Computed values

crystal, space group, method, volume [Å³ per atom], lab value
copper monotelluride, #164, r2SCAN+rVV10, 23, CuTe (Pmmn): volume 22.45 Å³/atom (diffraction)
H3NY2, #224, DFT (r2SCAN), 12, -